With DFT (PBE), we obtain for AlB$_3$N$_4$ in P$\bar{4}$m2, #115 (+3% biaxial strain in (110), no Poisson relaxation) an electron effective mass of 0.49 m_e.
Calculations on Al$_4$P$_3$As in P$\bar{4}$m2, #115 ((001) in-plane biaxial strain of +1.5%) with DFT (PBE) yield a lowest optical phonon at the zone centre (negative if imaginary) of 98.23 cm⁻¹, a mean electronic relative permittivity of 8.545 and a long-wavelength refractive index (mean over directions) of 2.923.
With hybrid DFT (HSE06), we obtain for Cd$_4$As$_2$S in P3m1, #156 a calculated band gap of 0.00 eV.
With Stillinger-Weber (force field), we obtain for Hg$_5$S$_4$Te in I$\bar{4}$m2, #119 a volume of 26.6 Å³/atom.
With DFT (LDA), we obtain for wurtzite zinc oxide in P6$_3$mc, #186 a volume of 11.5 Å³/atom. Measurements on ZnO (P63mc) find a volume of 11.90 Å³/atom (298 K, diffraction).
Calculations on Cd$_2$Zn$_3$S$_5$ in R3m, #160 ((11$\bar{2}$0) in-plane biaxial strain of -2%) with DFT (PBEsol) yield a hole mass (harmonic mean over directions) of 0.414 m_e, an energy relative to the unstrained cell of 6.303 meV/atom and a mean in-plane stress, positive in tension of -2.175 GPa.
With DFT (PBE), we obtain for a two-dimensional (2D) nanosheet of BiScSeTe$_2$ (uniaxial ε = +1.2% along the shortest lattice translation) an electron affinity of 4.66 eV.
Calculations on Si$_2$CGe in P$\bar{4}$m2, #115 ((001) in-plane biaxial strain of +1%) with WC yield a density of states within about 0.2 eV of the Fermi level of 0.173 states/eV per atom.
Calculations on Pb$_2$ZrSnO$_6$ in Cm, #8 with DFT (PBE) yield a calculated band gap of 2.45 eV.
Calculations on Pd$_4$BC in I422, #97 (cell parameters taken from Ni$_4$BC) with DFT (LDA) yield a density of states within about 0.2 eV of the Fermi level of 0.293 states/eV per atom.
Calculations on WMoS$_3$Se in P3m1, #156 (+2.25% [1$\bar{1}$00]/[11$\bar{2}$0] shear strain) with PET-OMAD-S+D3(BJ) (machine-learned potential) yield an energy relative to the unstrained cell of 2.288 meV/atom and a shear stress of 1.951 GPa.
With DFT (PBE), we obtain for GeSc$_2$Te$_4$ in I$\bar{4}$m2, #119 a density of 5.459 g/cm³, a mean distance to the nearest neighbour of 2.911 Å, a lattice constant a of 5.913 Å, a lattice constant c of 11.71 Å and a mean distance from the Sc site to its 6 nearest neighbours of 2.939 Å.
With DFT (LDA), we obtain for HfOS in P213 a volume of 14.7 Å³/atom.
With DFT (PBE), we obtain for rocksalt zirconium nitride a volume of 12.1 Å³/atom. Measurements on it find a volume of 11.99 Å³/atom (diffraction).
Calculations on wurtzite CdS in P63mc with DFT (PBE) (remark: doubtful) yield a static dielectric constant of 10.0. Experiment gives it a static permittivity of 9.53 (300 K, for longitudinal acoustic mode).
With DFT (PBEsol), we obtain for Hf$_4$AuCuAl$_6$ in C2/m, #12 (+1% biaxial strain in (001), no Poisson relaxation) a mean distance to the nearest neighbour of 2.721 Å, a shortest distance from Al to its first shell of neighbours of 2.517 Å and a longest distance from Al to its first shell of neighbours of 3.120 Å.
With GFN1-xTB (tight binding), we obtain for HfZrTi$_2$Se$_8$ in C222, #21 a calculated band gap of 0.00 eV.
Calculations on a sheet of Ge4P2BrCl (+1.5% uniaxial strain in its plane, at right angles to a shortest lattice vector) with DFT (LDA) (remark: doubtful) yield a hole mass (harmonic mean over directions) of 0.744 m_e.
With DFT (LDA), we obtain for SbGaSe2Te in R3m a calculated band gap of 0.00 eV.
Calculations on Sc2Au2Sn in P4/mbm with DFT (PBE) yield a density of 9.618 g/cm³, a mean distance to the nearest neighbour of 2.856 Å, a lattice constant a of 7.656 Å, a lattice constant c of 3.549 Å and a mean distance from the Au site to its 9 nearest neighbours of 2.896 Å.
With DFT (PBEsol), we obtain for rutile titanium dioxide in P4$_2$/mnm, #136 ((001) in-plane biaxial strain of +0.75%) a hole mass (harmonic mean over directions) of 3.904 m_e, an energy relative to the unstrained cell of 1.324 meV/atom and a mean in-plane stress, positive in tension of 2.683 GPa. As measured, unstrained TiO2 (anatase, I41/amd) has a hole mass of 0.8 m_e (298 K).
With DFT (LDA), we obtain for SnZrO$_3$ in Pm$\bar{3}$m, #221 (cell parameters taken from PbZrO$_3$) a calculated band gap of 1.70 eV.
With GLLB-SC, we obtain for Cs2Al2SO3 in R-3m (+1.5% biaxial strain in the (0001) plane) a hole mass (harmonic mean over directions) of 2.179 m_e.
Calculations on manganese(II) sulfide in Cmc2$_1$, #36 with r2SCAN0 yield a largest spin moment on one atom of 4.400 μB. In the lab, MnS (α, Fm-3m) shows an ordered moment of 5 μB (for Mn, low temperature, neutron diffraction).